formula  symmetry  system  theory  remark  result  observed
FeTaO₂Se₂  P2/m  -  GGA-PBEsol  -  electronic density of states near the Fermi level (within about 0.4 eV) 0.521 states/eV per atom; maximum local spin moment 3.078 μB  -
ordered Sn₀.₂₅Ge₀.₅₆₂₅Si₀.₁₈₇₅  P3m1  -  GGA-PBE  -  electronic density of states near the Fermi level (within about 0.4 eV) 0.122 states/eV per atom  -
Mn₃Pt  P-4m2  under biaxial strain of -2.25% in the (001) plane  LDA  -  electronic density of states near the Fermi level (within about 0.4 eV) 1.183 states/eV per atom; maximum local spin moment 1.996 μB  unstrained Mn3Pt (Pm-3m): ordered moment 3 μB (for Mn, 77 K, neutron powder diffraction)
CPb₃  Pm  uniaxial strain ∥ [100]: -3.6%  r2SCAN+rVV10  -  electronic density of states near the Fermi level (within about 0.4 eV) 0.356 states/eV per atom; total energy per atom referenced to zero strain 2.226 meV/atom; σ_uniaxial (tensile > 0) -0.540 GPa  -
Zr3O  R32  +1.5% shear strain between [0001] and [1-100]  GGA-PBEsol  -  electronic density of states near the Fermi level (within about 0.4 eV) 0.638 states/eV per atom; total energy per atom referenced to zero strain 0.959 meV/atom; shear stress τ 1.139 GPa  -
Hf₅GaSn₃  P6₃/mcm  -  GGA-PBEsol  -  electronic density of states near the Fermi level (within about 0.4 eV) 0.550 states/eV per atom  -
Co₂Ni₃Si₁₀  C2/m  +2% biaxial strain parallel to (001), zero out-of-plane strain  LDA  -  electronic density of states near the Fermi level (within about 0.4 eV) 0.214 states/eV per atom  -
Ca₂InGe  Fmmm  cell parameters taken from Ca₂CdGe  GGA-PBE  -  electronic density of states near the Fermi level (within about 0.4 eV) 0.459 states/eV per atom  -
alpha-molybdenum digermanide  -  uniaxial strain ∥ [100]: +3.6%  GGA-PBEsol  -  electronic density of states near the Fermi level (within about 0.4 eV) 0.175 states/eV per atom; total energy per atom referenced to zero strain 14.88 meV/atom; σ_uniaxial (tensile > 0) 8.412 GPa  -
PtSTe  Cm  Pm order with 50% unlike pairs  PBE+D3(BJ)  -  electronic density of states near the Fermi level (within about 0.4 eV) 0.267 states/eV per atom; energy per atom referenced to the P21/m atomic arrangement -20.16 meV/atom  -
Ta2NbN3  Pmm2  -  GGA-PBE  -  electronic density of states near the Fermi level (within about 0.4 eV) 0.113 states/eV per atom  -
Y₂Ni₈GaAl  Cmmm  under biaxial strain of +1% in the (010) plane  GGA-PBEsol  -  electronic density of states near the Fermi level (within about 0.4 eV) 0.670 states/eV per atom; total energy per atom referenced to zero strain 2.404 meV/atom; average in-plane stress (tensile positive) 2.762 GPa  -
SbB₇N₈  Pmm2  -  LDA  -  electronic density of states near the Fermi level (within about 0.4 eV) 0.155 states/eV per atom  -
Au₉Ag₂CuIn₃  P3m1  P = 8 GPa  PW91  -  electronic density of states near the Fermi level (within about 0.4 eV) 0.311 states/eV per atom  -
MnFeIn₄O₈  F-43m  under biaxial strain of -1% in the (001) plane  GGA-PBEsol  not the ground state; doubtful  electronic density of states near the Fermi level (within about 0.4 eV) 0.233 states/eV per atom; spin polarization around the Fermi energy -90.28 %  -
ZrTi₂N₃  P-3m1  P3m1 configuration, 33% heteroatomic pairs  GGA-PBE  -  electronic density of states near the Fermi level (within about 0.4 eV) 0.373 states/eV per atom  -